Simulation summary

We ran HSE06@PBE on a sheet of SnS (using the SnSe cell parameters) and found that its theoretical direct band gap is 2.136 eV.

When WTi2HfS8 [P-6m2] is calculated with PBE+D3(BJ) (remark: doubtful: the average over energy may be far from the value at the Fermi level itself, and can even change the other way), the mean density of states in a window of roughly ±0.4 eV centred on E_F is 0.245 states/eV per atom.

When Cs2KCo2F9 [P63/mmc] is calculated with PBE+U, the maximum spin magnetic moment on a single atom is 3.230 Bohr magnetons.

We ran PET-OMAD-S (machine-learned potential) on Ga3AlP3Sb [Pmm2] and found that its Voigt–Reuss–Hill shear modulus is 36.80 GPa and its isotropic Young's modulus in the Voigt–Reuss–Hill (VRH) scheme is 93.91 GPa.

We ran PBE on Ta2MoIn [Fm-3m] (remark: without LO-TO splitting) and found that its highest phonon wavenumber at q = 0 (without LO–TO splitting) is 189 cm^-1.

When SrPbHf2O6 [Pmm2] (ε_biax = -1.5% in the (001) plane) is calculated with MACE-MPA-0 (machine-learned potential), the mean atomic volume is 14 A^3/atom.

When Pt5SnPb [P4/mmm] is calculated with PET-MAD-S 1.6 (machine-learned potential), the formation enthalpy is -0.2 eV/atom.

When InGaAlSb3 [Imm2] (ε_biax = +1% in the (100) plane) is calculated with HSE06@PBE, the theoretical direct band gap is 0.676 eV.

We ran PBEsol on TaSiC2 [P63mc] (remark: without LO-TO splitting) and found that its highest phonon wavenumber at q = 0 (without LO–TO splitting) is 711 cm^-1.

We ran PET-OMAD-S (machine-learned potential) on TaSrSe2 [P-6m2] and found that its formation enthalpy is -0.7 eV/atom.

When Ag2CuSn [Pmn21] (-0.8% biaxial strain in the (100) plane) is calculated with PBEsol, the theoretical E_g is 0.0 eV.

When WMoO4 [Cmmm] is calculated with r²SCAN, the mean atomic volume is 11 A^3/atom.

When NiAs-type NbS [P63/mmc] (+3% biaxial strain in the (0001) plane, other dimensions held) is calculated with PBEsol (remark: without LO-TO splitting), the highest phonon wavenumber at q = 0 (without LO–TO splitting) is 362 cm^-1.

When Co2GaAl [P4/mmm] (ε_[110] = +1%, uniaxial) is calculated with PBE, the lowest optical phonon frequency at Γ (imaginary shown as negative) is 179.0 cm^-1.

We ran rev-vdW-DF2 on Cd4AsPCl2 [Pm] (Pm ordering, 46% unlike pairs) and found that its mean atomic volume is 29 A^3/atom.

We ran PBE on WGeSiO6 [P2] and found that its mean atomic volume is 19 A^3/atom.

We ran SevenNet-l3i5 (machine-learned potential) on ZrSiGe2 [P-4m2] (remark: doubtful: it relaxed to a cell whose proportions differ from the given one's by over 8%) and found that its c11 is 59.45 GPa, its c12 is 35.63 GPa, its c13 is 71.35 GPa, its c33 is 142.0 GPa and its c44 is -84.66 GPa.

When In4GaAsSb4 [R-3m] is calculated with r²SCAN, the mean atomic volume is 26 A^3/atom.

When PbGe11 [P3m1] is calculated with PBEsol, the lowest optical phonon frequency at Γ (imaginary shown as negative) is 24.80 cm^-1.

Experimentally, unstrained MnSe (NaCl type, Fm-3m) has a band gap of 2.5 eV. We ran HSEsol on MnSe [P63/mmc] (ε_[0001] = +1%, uniaxial) and found that its theoretical E_g is 1.5 eV.

When beta-Mg3As2 [P-3m1] (-2% biaxial strain in the (10-10) plane) is calculated with PBE+D3(BJ), the hole effective mass m_h* harmonically averaged over directions is 0.161 mₑ, the elastic strain energy is 5.878 meV per atom and the average in-plane normal stress (+ tensile, − compressive) is -1.938 GPa.

When PtPdGeSi [Pmc21] is calculated with PBE+SOC, the mean density of states in a window of roughly ±0.2 eV centred on E_F is 0.254 states/eV per atom.

Experiment gives unstrained CdCl2 (R-3m) a band gap of 6.4 eV (single crystal, near-normal-incidence reflectance). We ran HSE06@PBE on CdCl2 [R-3m] (ε_biax = +2% in the (0001) plane) and found that its theoretical direct band gap is 4.714 eV.

When Cu3In3Sn2 [P4mm] is calculated with RPBE, the mean density of states in a window of roughly ±0.2 eV centred on E_F is 0.385 states/eV per atom.

When Ge7Sn [Cm] is calculated with GFN1-xTB (tight binding), the Debye temperature from elastic constants is 269.8 K.

We ran PBE on Sc2InGaN4 [P2/m] and found that its average of the 6 shortest interatomic distances from the Ga site is 2.235 Å.

When Ga3BSb4 [R3m] is calculated with SevenNet-l3i5 (machine-learned potential), the mean atomic volume is 26 A^3/atom.

In the lab, AlN (wurtzite, P63mc) shows a band gap of 6.2 eV (298 K). We ran HSE06 on AlN [P63/mmc] (starting from the NiAs-type structure) and found that its theoretical E_g is 6.1 eV.

In experiments on ZrO2 (P42/nmc), the volume is 11.13 Å³/atom (diffraction). When tetragonal ZrO2 is calculated with WC, the mean atomic volume is 11 A^3/atom.

We ran PBEsol on TaGaP [P-62m] (+1.5% uniaxial strain along [0001], other dimensions held) and found that its ⟨d_NN⟩ is 2.590 Å, its shortest P–neighbor distance in the first coordination shell is 2.527 Å and its maximum distance from P to its first-shell neighbors is 2.726 Å.

When Cs2LiGaH4F2 [C2/m] (+2% uniaxial strain along [001]) is calculated with PBEsol (remark: without LO-TO splitting), the highest phonon wavenumber at q = 0 (without LO–TO splitting) is 1485 cm^-1.

In experiments on Al0.75Ga0.25N (alloy, wurtzite, P63mc), the band gap is 5.25 eV (film, 300 K, deep-UV photoluminescence). We ran GW (G0W0@PBE) on GaAl3N4 [P3m1] and found that its theoretical direct band gap is 4.844 eV.